Within MACE-MPA-0 (machine-learned potential), SnSi4Ge5 [R3m] (-2% biaxial strain in the (0001) plane) is found to have an energy relative to the unstrained cell of 8.160 meV/atom and a mean in-plane stress, positive in tension of -2.909 GPa. Within LDA, TiO2 [P3121] (on the lattice of GeO2) is found to have a mean distance to the nearest neighbour of 1.797 Å and a mean distance from the Ti site to its 4 nearest neighbours of 1.800 Å. Ba2PbHfO6 [#123] was studied in HSE06, where its calculated band gap equals 2.56 eV. WC-type tantalum carbide [#187] was studied in r²SCAN (remark: doubtful: it includes the strain energy of another functional's geometry), where its energy relative to the rocksalt structure equals 439.6 meV/atom. Within vdW-DF-cx, Zn2Cd3Sn3O8 [#99] (at 2 GPa) is found to have a volume of 14.1 Å³/atom. Si2GeO6 [C222] (+2% biaxial strain in the (001) plane) was studied in HSE06@PBE, where its calculated band gap equals 6.65 eV. Within rigid-ion Morse (force field), rhombohedral BaTiO3 [R3m] (+1.5% biaxial strain in the (0001) plane) (remark: doubtful) is found to have an energy relative to the unstrained cell of 6.523 meV/atom and a mean in-plane stress, positive in tension of 5.295 GPa. GaAlAsSb [#160] was studied in PBE+D4, where its energy of formation equals -0.19 eV/atom. TiF2Br2 [Cmmm] (+0.8% biaxial strain in the (010) plane) was studied in PBE+D3(BJ), where its energy relative to the unstrained cell equals 1.167 meV/atom and its mean in-plane stress, positive in tension equals 1.141 GPa. Within LDA, SnC2O6 [#5] (remark: doubtful: it includes the strain energy of another functional's geometry) is found to have an energy of formation of -1.42 eV/atom. Within MACE-MPA-0 (machine-learned potential), AlVAs2Br2 [#119] (+1% equibiaxial strain in (001)) is found to have an energy relative to the unstrained cell of 1.787 meV/atom and a mean in-plane stress, positive in tension of 1.177 GPa. Ga2AlBN4 [#8] (at 3 GPa) was studied in vdW-DF-cx, where its calculated smallest direct gap equals 1.984 eV. SnGeTe2 [#8] was studied in HSE06@PBE, where its calculated band gap equals 0.74 eV. Mg4GeSiO8 [#216] was studied in r²SCAN, where its volume equals 9.7 Å³/atom. Within B3LYP, Hg2SeTe [#115] is found to have a calculated band gap of 0.00 eV. Within PBEsol, gamma-titanium aluminide ([100] axis strained uniaxially by +1%) is found to have a lattice constant c of 4.023 Å, a density of 3.917 g/cm³, a mean distance to the nearest neighbour of 2.793 Å, a shortest distance from Al to its first shell of neighbours of 2.793 Å, a longest distance from Al to its first shell of neighbours of 2.827 Å and a mean transverse strain of -0.273 %. Experimentally, TiAl (tetragonal P4/mmm) has a = 2.831, c = 4.067 Å (phase in multiphase Ta-doped Ti-Al alloy, XRD Rietveld refinement). Experimentally, unstrained TiAl (γ, P4/mmm) has a density of 3.83 g/cm³. Within SevenNet-0 (machine-learned potential), zinc-blende magnesium oxide is found to have a bulk modulus of 111 GPa. When MgO (periclase, Fm-3m) is measured, the bulk modulus is 162 GPa (298 K). Within PBE, rock-salt europium telluride [#225] is found to have a lattice constant a of 6.518 Å, a density of 6.706 g/cm³ and a mean distance to the nearest neighbour of 3.259 Å. In the lab, EuTe (Fm-3m) shows a = 6.6 Å (NaCl type, 298 K) and a density of 6.45 g/cm³ (rock salt). RuNi [#166] was studied in AM05, where its density of states within about 0.2 eV of the Fermi level equals 1.404 states/eV per atom and its mean Fermi velocity equals 3.514 10⁵ m/s. Within PBE+D3(BJ), WTe2 [Pmn21] (+1% uniaxial strain along [010]) is found to have a longest distance from W to its first shell of neighbours of 2.852 Å and a mean transverse strain of -0.393 %. Within PBEsol, NbCrAlC [#187] (+2.4% equibiaxial strain in (11-20)) is found to have a density of states within about 0.2 eV of the Fermi level of 0.707 states/eV per atom, an energy relative to the unstrained cell of 16.78 meV/atom and a mean in-plane stress, positive in tension of 8.741 GPa. Within PBE, HfTiB2 [#26] ((001) in-plane biaxial strain of -4.5%, no out-of-plane cell relaxation) is found to have a density of states within about 0.2 eV of the Fermi level of 0.491 states/eV per atom, an energy relative to the unstrained cell of 83.16 meV/atom and a mean in-plane stress, positive in tension of -27.63 GPa. Ge3Si3N8 [C2] was studied in PBE (remark: doubtful), where its hole mass (harmonic mean over directions) equals 1.385 m_e. HfTaNbN3 [#44] ([001] axis strained uniaxially by +2.4%) was studied in PBE, where its density of states within about 0.2 eV of the Fermi level equals 0.290 states/eV per atom, its energy relative to the unstrained cell equals 5.476 meV/atom and its uniaxial stress, positive in tension equals 6.644 GPa. Within PBE, WZ indium phosphide is found to have a bulk modulus of 59 GPa. In the lab, InP (F-43m) shows a bulk modulus of 73 GPa. TaNbC2 [#25] was studied in PBE, where its energy of formation equals -0.22 eV/atom. SiC [P3m1] (-1.5% biaxial strain in the (10-10) plane) was studied in EDIP (force field), where its volume equals 10.2 Å³/atom. In the lab, unstrained SiC (R3m) shows a volume of 10.36 Å³/atom (diffraction). Within GFN1-xTB (tight binding), molybdenum sulfide selenide (MoSeS) [#187] (remark: doubtful: it relaxed to a cell whose proportions differ from the given one's by over 8%) is found to have a volume of 19.1 Å³/atom. A two-dimensional crystal of V2MoReSeS7 (fixed W2MoReSeS7 cell) was studied in r²SCAN (remark: doubtful), where its electron affinity equals 5.20 eV. Within PBE, GaAl7N8 [#156] ((0001) in-plane biaxial strain of -2.25%, no out-of-plane cell relaxation) is found to have a mean distance to the nearest neighbour of 1.877 Å, a shortest distance from Al to its first shell of neighbours of 1.872 Å and a longest distance from Al to its first shell of neighbours of 1.893 Å. Within PBE, TaNbN2 [#44] ((001) in-plane biaxial strain of +2.4%, no out-of-plane cell relaxation) (remark: doubtful) is found to have a density of states within about 0.2 eV of the Fermi level of 0.049 states/eV per atom. Na4Br3Cl [#221] was studied in rev-vdW-DF2, where its calculated band gap equals 4.31 eV.